- LiRuF4 in P21/c: r2SCAN Li-site V$_{zz}$ 0.117 ×10²¹ V/m², asymmetry parameter of the electric field gradient at Li 0.21, abs(C$_{Q}$) for Li 0.113 MHz, highest nuclear quadrupole resonance frequency of lithium 0.057 MHz, Ru-site V$_{zz}$ -15.4 ×10²¹ V/m², asymmetry parameter of the electric field gradient at Ru 0.63
- CaSrZn$_{3}$ in Cmcm: r2SCAN abs(C$_{Q}$) for Ca 0.637 MHz, highest nuclear quadrupole resonance frequency of calcium 0.136 MHz
- Ba$_{3}$C$_{2}$N$_{4}$ in Immm: r2SCAN imaginary part of the interband dielectric function at 0.5 eV 18, imaginary part of the interband dielectric function at 0.75 eV 13, imaginary part of the interband dielectric function at 1 eV 9.6, imaginary part of the interband dielectric function at 1.25 eV 13, imaginary part of the interband dielectric function at 1.5 eV 9.0, imaginary part of the interband dielectric function at 2 eV 7.9
- P$_{2}$S$_{6}$Zn$_{2}$ in P$\bar{1}$: HSE06 calculated band-gap energy 3.77 eV; vs experiment: P2S6Zn2 (C2/m): band gap 3.5 eV